Simulation summary

Within GFN1-xTB (tight binding), Al4PAs3 (space group Pmm2) is found to have a bulk modulus of 68 GPa. Ga3AlAs4 (space group R3m) was studied in PBEsol, where its E_f equals -0.35 eV atom⁻¹. A freestanding sheet of Sb2Se2Te (+1.5% biaxial strain in its plane) was studied in PBEsol (remark: doubtful), where its ionization energy equals 5.54 eV. Within LDA, TaWCN (space group P3m1) is found to have a V/N of 10.4 Å³ per atom. In6PAs5 (space group P3m1) was studied in GFN1-xTB (tight binding), where its V/N equals 27.8 Å³ per atom. TlCu6VO8 (space group Imm2) was studied in PBE+U, where its largest atomic spin magnetic moment equals 3.310 μB. Within PBE, Al4P2AsSb (space group Cm) (+3% uniaxial strain along [010], other dimensions held) (remark: doubtful) is found to have an electron effective mass of 0.36 mₑ. Li2PNbS6 (space group R3) (+2% uniaxial strain along [1-100], other dimensions held) was studied in PBE+D3(BJ), where its electron effective mass equals 1.39 mₑ. WReO6 (space group P4/mbm) was studied in PBE, where its near-Fermi-level density of states (DOS, window half-width ≈ 0.4 eV) equals 0.164 states/eV per atom. Y2AlN3 (space group Immm) was studied in HSE06, where its computed minimum vertical band gap equals 2.302 eV. PdGeO2 (space group R-3m) (-2.4% biaxial strain in the (0001) plane) was studied in MACE-MPA-0 (machine-learned potential), where its strain energy Es equals 7.023 meV per atom and its average in-plane stress (tensile positive) equals -3.929 GPa. HfSiO4 (space group C2) was studied in SevenNet-l3i5 (machine-learned potential), where its lowest q = 0 optical phonon frequency ν_opt (minus sign if imaginary) equals 16.39 cm⁻¹. TiHfSi4 (space group F222) was studied in r²SCAN, where its near-Fermi-level density of states (DOS, window half-width ≈ 0.2 eV) equals 0.314 states/eV per atom. Within PET-OMat-S (machine-learned potential), AgCuAu2Sn2 (space group Immm) (-1.5% uniaxial strain along [001]) is found to have a V/N of 19.8 Å³ per atom. Within PET-MAD-S 1.6 (machine-learned potential), monoclinic Cu2SnS3 (-2% biaxial strain in the (001) plane) is found to have a V/N of 19.5 Å³ per atom. In the lab, unstrained Cu2SnS3 (Cc) shows a volume of 20.06 Å³/atom (293 K, diffraction). In2Ge2O5 (space group P-3m1) was studied in SevenNet-0 (machine-learned potential) (remark: doubtful: it includes the strain energy of another functional's geometry), where its E_f equals -1.04 eV atom⁻¹. Within PET-MAD-S 1.6 (machine-learned potential), TaNb4CrN6 (space group P3m1) (+0.8% uniaxial strain along [11-20]) is found to have a V/N of 10.5 Å³ per atom. HfRuPdSi2 (space group I-4m2) was studied in PET-OMat-S (machine-learned potential), where its C44 equals 73.88 GPa, its polycrystalline Poisson's ratio ν (Hill average) equals 0.299, its aggregate compressional wave velocity VP equals 5.565 km s⁻¹, its polycrystalline transverse sound velocity equals 2.978 km s⁻¹ and its elastic-constant Debye temperature TD equals 396.6 K. Co3NiSi4 (space group R3) (-2% biaxial strain in the (0001) plane) was studied in PBEsol, where its a-axis length equals 6.091 Å, its lattice parameter c equals 7.774 Å, its ρ equals 6.937 g/cm3, its nearest-neighbor distance averaged over all atoms equals 2.281 Å, its smallest first-neighbour distance of silicon equals 2.269 Å and its longest center-to-vertex distance in the Si coordination polyhedron equals 2.759 Å. Within LDA, NaPb3 (space group P4/mmm) (-2.25% biaxial strain in the (110) plane, other dimensions held) (remark: doubtful) is found to have a near-Fermi-level density of states (DOS, window half-width ≈ 0.2 eV) of 0.435 states/eV per atom, an average Fermi velocity of 6.643 10⁵ m/s, a strain energy Es of 6.824 meV per atom and an average in-plane stress (tensile positive) of -2.226 GPa. Within MACE-MPA-0 (machine-learned potential), Cd5HgSe6 (space group P-3m1) is found to have a V/N of 23.9 Å³ per atom. Within RPBE, Cd6HgTe7 (space group R3m) is found to have a computed bandgap of 0.36 eV. CuIrAl (space group Pmmm) was studied in PBEsol, where its E_f equals -0.23 eV atom⁻¹. Within PET-MAD-S 1.6 (machine-learned potential), Hg3As2 (space group Pn-3m) is found to have an E_f of 0.37 eV atom⁻¹. Within PBE0@PBE, chalcopyrite AgGaSe2 (space group I-42d) (+1.6% uniaxial strain along [100]) is found to have a computed bandgap of 1.90 eV. Experimentally, unstrained AgGaSe2 (I-42d) has a band gap of 1.83 eV (direct). Within PBEsol, a freestanding sheet of Cr2F3Cl3 is found to have an a-axis length of 5.563 Å, a nearest-neighbor distance averaged over all atoms of 2.087 Å, a distance between the outermost atomic planes of 2.346 Å, a smallest first-neighbour distance of chromium of 1.959 Å and a longest center-to-vertex distance in the Cr coordination polyhedron of 1.959 Å. ReNbTe4 (space group P3m1) (at 3 GPa) was studied in rev-vdW-DF2, where its volume strain εV equals -7.534 %. Within PBEsol, PbPSe3 (space group P21/c) (remark: doubtful: the k-points may have missed a band edge, or a crossing of bands) is found to have an electron effective mass of 0.74 mₑ. Within r²SCAN, Sc2Al2C2Sn (space group R3m) is found to have an E_f of -0.04 eV atom⁻¹. cotunnite-type CaH2 (+2.25% shear strain between [001] and [100]) was studied in LDA (VWN), where its computed bandgap equals 2.72 eV. Within PET-OMat-S (machine-learned potential), Mg2Cd2HgTe5 (space group P3m1) is found to have a bulk modulus of 33 GPa. Within PET-OMat-S (machine-learned potential), TlLuTe2 (space group R-3m) (on the lattice of TlSbTe2) is found to have a lowest q = 0 optical phonon frequency ν_opt (minus sign if imaginary) of 37.12 cm⁻¹.